Simulation summary

r²SCAN+D4 run on CdHgS₂ [P4̄m2, no. 115] finished: average volume per atom = 25.5 A^3/atom
PBE run on TiNbVN₃ [Imm2, no. 44], -1.5% [100] uniaxial strain finished: average volume per atom = 9.7 A^3/atom
PET-OMat-S (machine-learned potential) run on columbite-type tin dioxide finished: average volume per atom = 12.4 A^3/atom [experiment: SnO2 (P42/mnm): volume 11.91 Å³/atom (diffraction)]
SCAN run on AgTe₂Se [I4/mmm, no. 139] finished: average volume per atom = 25.3 A^3/atom
PET-OMat-S (machine-learned potential) run on Al8C3Si3 [C2/m] finished: average volume per atom = 15.8 A^3/atom
PBEsol run on nickel monosilicide [P4/mmm, no. 123] finished: average volume per atom = 11.0 A^3/atom [experiment: NiSi (Pnma): volume 12.15 Å³/atom (diffraction)]
CHGNet 0.3.0 (machine-learned potential) run on L12 AuCu₃ finished: average volume per atom = 13.4 A^3/atom [experiment: volume 13.08 Å³/atom (diffraction)]
LDA run on SnSb₂O₆ [R3, no. 146], +1% [112̄0] uniaxial strain finished: average volume per atom = 14.6 A^3/atom
PBEsol run on TiNbCu₄ [F4̄3m, no. 216] finished: average volume per atom = 13.2 A^3/atom
r2SCAN run on Nb₃Te₄ [P6₃/m, no. 176] finished: average volume per atom = 26.4 A^3/atom [experiment: volume 25.69 Å³/atom (diffraction)]
PET-OMat-S (machine-learned potential) run on SrMgO₂ [Pnma, no. 62] finished: average volume per atom = 13.6 A^3/atom
rigid-ion Morse (force field) run on Ba3Sn2O7 [I4/mmm] finished: average volume per atom = 15.4 A^3/atom
PBEsol run on NaMgBO3 [C2/c] finished: average volume per atom = 10.0 A^3/atom [experiment: volume 10.02 Å³/atom (295 K, diffraction)]
r²SCAN+rVV10 run on herzenbergite (tin monosulfide) finished: average volume per atom = 24.7 A^3/atom [experiment: volume 24.31 Å³/atom (diffraction)]
RPBE run on SnMoO₄F₂ [Pmmm, no. 47] finished: average volume per atom = 16.1 A^3/atom
PBEsol run on Hf₃Nb₂Cr₃N₈ [Pm, no. 6] finished: average volume per atom = 10.1 A^3/atom
vdW-DF-cx run on PtAsCu₆ [Fm3̄m, no. 225] finished: average volume per atom = 12.6 A^3/atom
PET-OMAD-S (machine-learned potential) run on AlNbO4 [P-4m2], at 5 GPa finished: average volume per atom = 9.5 A^3/atom
PBE run on Ti₄CN₂ [I4/mmm, no. 139] finished: average volume per atom = 11.1 A^3/atom
SCAN run on TaVN₂ [P6̄m2, no. 187], at a pressure of 6 GPa finished: average volume per atom = 9.5 A^3/atom
PBEsol run on MgCdHg₂S₄ [Pmm2, no. 25] finished: average volume per atom = 24.7 A^3/atom
SevenNet-0 (machine-learned potential) run on rubidium tetrachlorocuprate [Cmce, no. 64], -1% biaxial strain parallel to (001) finished: average volume per atom = 29.4 A^3/atom [experiment: unstrained Rb2CuCl4 (Cmce): volume 28.70 Å³/atom (diffraction)]
PET-OMat-S (machine-learned potential) run on Sr₄SSe₃ [R3̄m, no. 166], -1% [112̄0] uniaxial strain finished: average volume per atom = 30.3 A^3/atom
PET-OMAD-S (machine-learned potential) run on GaIn₂PAs₂ [P3m1, no. 156] finished: average volume per atom = 25.4 A^3/atom
PET-OMat-S (machine-learned potential) run on MnAg₃ [Pmm2, no. 25] finished: average volume per atom = 17.3 A^3/atom
LDA run on Pb2SSe [P4/nmm] finished: average volume per atom = 25.8 A^3/atom
PBE+U run on Ba₃NiP₂O₉ [P6₃/mmc, no. 194] finished: average volume per atom = 12.3 A^3/atom
r²SCAN+rVV10 run on Ag₂PdSn [Pm, no. 6] finished: average volume per atom = 17.5 A^3/atom
r2SCAN run on iron trigallide [P4₂/mnm, no. 136], -1% biaxial strain parallel to (001) finished: average volume per atom = 15.4 A^3/atom [experiment: unstrained FeGa3 (P42/mnm): volume 16.12 Å³/atom (diffraction)]
PBE run on HfRuN2 [P-6m2] finished: average volume per atom = 11.0 A^3/atom
MACE-MPA-0 (machine-learned potential) run on Hf₃N₂O₃ [Cmcm, no. 63], +0.75% [001] uniaxial strain finished: average volume per atom = 14.2 A^3/atom
PBE run on HfNbN₂ [Pmmn, no. 59] finished: average volume per atom = 11.2 A^3/atom